- HfFe₂ (Fd3̄m, cubic): PBEsol volumetric mass density 11.88 g cm⁻³, mean NN distance 2.570 Å, lattice parameter a 6.873 Å, average distance from the Hf site to its 16 nearest neighbors 2.881 Å [measured: a = 7.02 Å]